Simulation summary

Y2ScGaN4 (C2/m), constrained to the Y2ScInN4 lattice | HSE06 | calculated min. direct gap 2.417 eV
TlSe-type InGaSe2 (I4/mcm), +3.6% (001) biaxial strain | optPBE-vdW (remark: doubtful: the gap is so narrow that the bands may be crossed or inverted) | calculated min. direct gap 0.204 eV
germanium tetrabromide (I-42m), 4.5 GPa | r2SCAN+D3(BJ)-ATM | calculated min. direct gap 2.966 eV
Pb2TiO4 (I4/mmm) | DD-RSH-CAM | calculated min. direct gap 2.940 eV
silver tetrachloroaurate (C2/m), uniaxially strained by +3% along [001] | optB88-vdW | calculated min. direct gap 1.040 eV
C20H17ClN2O4 (P1), 2 GPa | SCAN | calculated min. direct gap 3.432 eV
ZrTiGe2O8 (I-4), +2.4% (001) biaxial strain, out-of-plane dimension fixed | mBJ | calculated min. direct gap 3.419 eV
gold(III) chloride (P21/c) | HSE06+D3 | calculated min. direct gap 2.706 eV
GaBSi4P2 (I-4) | HSE12 | calculated min. direct gap 1.077 eV
C7H6ClNO2 (P-1), 4.5 GPa | DD-r2SCANH | calculated min. direct gap 5.678 eV
Na2UF8 (I4/mmm), +3.6% (001) biaxial strain, out-of-plane dimension fixed | DD-r2SCANH | calculated min. direct gap 8.479 eV
Ge3Cl8 (F-43c), 4 GPa | PBEsol+D3(BJ) | calculated min. direct gap 3.706 eV
Sn3SiS4Se4 (P2/m), +1.5% (100) biaxial strain | HSE06+D3 | calculated min. direct gap 1.751 eV | E_strained − E_unstrained 5.103 meV per atom | average in-plane stress (tensile positive) 2.237 GPa
CaIn2Te4 (I422), -4.5% (001) biaxial strain | HSEsol | calculated min. direct gap 1.393 eV
CClN (Pmmn) | GW (G0W0 from r2SCAN) | calculated min. direct gap 9.814 eV
CsNa2Bi (Fm-3m) | HSE06 | calculated min. direct gap 0.553 eV | directionally averaged hole effective mass (harmonic mean) 0.135 m₀
MgZnO2 (C2/m), -3% (001) biaxial strain | PBEsol | calculated min. direct gap 2.287 eV [experiment: MgZnO2 (alloy, P63mc): band gap 4.5 eV (film)]
stannite Cu2CdGeSe4 (I-42m) | r2SCAN0 | calculated min. direct gap 1.671 eV [experiment: band gap 1.29 eV (α, stannite type)]
cristobalite-type germanium dioxide (P41212) | HSE06 | calculated min. direct gap 5.552 eV | directionally averaged hole effective mass (harmonic mean) 2.821 m₀ [experiment: GeO2 (rutile, P42/mnm): band gap 4.68 eV (10 K, optical absorption)]
Sr2Sc2O5 (P4/mmm), -0.75% (100) biaxial strain | r2SCAN | calculated min. direct gap 2.499 eV
Ga3AlP2SbAs (P1) | ωB97X | calculated min. direct gap 5.239 eV
alpha-silver antimony sulfide (C2/c), -1.2% (100) biaxial strain | HSE06@PBE | calculated min. direct gap 2.312 eV [experiment: unstrained AgSbS2 (miargyrite, C2/c): band gap 1.7 eV]
MgHg2Zn2S5 (C2221) | revPBE0 | calculated min. direct gap 2.471 eV
stannite Cu2ZnSiTe4 (I-42m), -1.5% uniaxial strain along [110] | r2SCAN | calculated min. direct gap 0.559 eV [experiment: unstrained Cu2ZnSiTe4 (tetragonal, I-42m): band gap 1.47 eV]
C20H10I8O4 (P-1) | HSE06+D3(BJ) | calculated min. direct gap 2.800 eV | directionally averaged hole effective mass (harmonic mean) 1.585 m₀
K3AsP2 (C2/c), uniaxially strained by +1.6% along [100] | DD-r2SCANH | calculated min. direct gap 1.612 eV
Pb7S2Se2Te3 (C2/m) | HSE06 | calculated min. direct gap 0.874 eV
Ba2La2Cu2Se3S3 (Pm) | HSE06 | calculated min. direct gap 1.752 eV
Na2PtS2 (Immm), +1.6% uniaxial strain along [010], other dimensions held | r2SCAN | calculated min. direct gap 1.756 eV
Pb2SnCdTe4 (R-3m) | PBEsol (remark: doubtful: the gap is so narrow that the bands may be crossed or inverted) | calculated min. direct gap 0.440 eV
scheelite-type calcium molybdate (I41/a), +1% (001) biaxial strain | PBEsol | calculated min. direct gap 3.362 eV [experiment: unstrained CaMoO4 (tetragonal scheelite, I41/a): band gap 4.5 eV (single crystal, optical absorption)]
BaRhO6I (P312), at 10 GPa | DD-r2SCANH | calculated min. direct gap 4.766 eV